| Crystal | Space group | experiment | Method | Remark | Bulk elastic modulus [GPa] |
|---|---|---|---|---|---|
| HgZnO₂ | P3m1 | - | SevenNet-l3i5 (machine-learned potential) | - | 96 |
| Al₅Ga₃ | C2/m | - | PET-OMAD-S (machine-learned potential) | doubtful | 70 |
| cubic disodium sulfide | - | bulk modulus 49.4 GPa (antifluorite, isothermal, literature value used as model input) | DFT (LDA) | - | 33 |
| rocksalt silver(I) bromide | - | bulk modulus 40.6 GPa (rock salt, 298 K, adiabatic, ultrasonic pulse) | DFT-PBEsol | - | 52 |
| Sb2S3 | R-3m | Sb2S3 (Pnma): bulk modulus 27.2 GPa (300 K, synchrotron powder XRD) | PBE+D3(BJ) | - | 39 |
| PbSnS₂ | R3̄m | - | DFT-PBE | - | 53 |
| wurtzite gallium antimonide | P6₃mc | GaSb (zincblende, F-43m): bulk modulus 56 GPa | DFT-PBEsol | - | 52 |
| InGaTe2 | P-6m2 | - | PBE+D3(BJ) | - | 25 |
| SrAlSn | P6̄m2 | - | DFT-PBEsol | - | 43 |
| HgBe3S2Se2 | Pmm2 | - | PET-MAD-S 1.6+D3(BJ) (machine-learned potential) | - | 78 |
| InAlGaP₃ | Cm | - | PET-MAD-S 1.6 (machine-learned potential) | - | 75 |
| hexagonal lanthanum(III) oxide | P3̄m1 | bulk modulus 113 GPa (A-type hexagonal) | AM05 | - | 120 |
| zinc dichloride | R3̄m | ZnCl2 (low-pressure phase): bulk modulus 15.1 GPa | r²SCAN+D3(BJ)-ATM | - | 26 |
| AuPdAl₄ | Cccm | - | PET-OMat-S (machine-learned potential) | - | 109 |
| Ta₂N₂PCl | Pc | - | PET-MAD-S 1.6 (machine-learned potential) | - | 151 |
| V₂Sn₂S₇Se | P3m1 | - | PET-OMat-S+D3(BJ) (machine-learned potential) | - | 38 |
| rocksalt magnesium sulphide | Fm3̄m | bulk modulus 78.9 GPa (powder, high-pressure equation of state) | PBE+SOC | - | 75 |
| gray tin (tin) | - | bulk modulus 43 GPa (diamond cubic (alpha)) | DFT-r2SCAN | - | 43 |
| NaLaTi2O6 | P4/mmm | - | DFT-PBE | - | 177 |
| Sc₂AlGa₃N₆ | P2/m | - | DFT-PBEsol | - | 223 |
| MoPtS₄ | P6̄m2 | - | rVV10 | - | 48 |
| rocksalt aluminum nitride | - | bulk modulus 221 GPa (rock-salt, high-pressure phase, zero-pressure value, energy-dispersive XRD) | CHGNet 0.3.0 (machine-learned potential) | - | 216 |
| BC8 silicon | - | bulk modulus 117 GPa (Si-III (bc8), pressure derivative fixed at 5, compression) | MACE-MPA-0 (machine-learned potential) | - | 67 |
| ZrMoCN | R3m | - | SevenNet-0 (machine-learned potential) | - | 216 |
| wurtzite cadmium telluride | - | CdTe (zincblende, F-43m): bulk modulus 42 GPa (powder, high-pressure XRD) | BLYP | - | 32 |
| Cd₄STe₃ | Pmm2 | - | DFT-r2SCAN | - | 44 |
| tantalum metal | Im3̄m | bulk modulus 192 GPa (bcc, Vinet fit, Ar pressure medium, high-pressure XRD) | DFT (LDA) | - | 218 |
| Al₄N₂AsSb | P4̄2m | - | DFT-PBEsol | - | 101 |
| Mn₂Ni₄ZnSi | R3̄m | - | SevenNet-l3i5 (machine-learned potential) | - | 146 |
| iron disilicide | Fm3̄m | FeSi2 (Cmce): bulk modulus 243.5 GPa | PET-OMat-S (machine-learned potential) | - | 123 |
| Zn4SSeTe2 | R3m | - | MACE-MPA-0 (machine-learned potential) | - | 47 |
| Cs₂TeCl₃Br₃ | R3m | - | PET-OMAD-S+D3(BJ) (machine-learned potential) | - | 16 |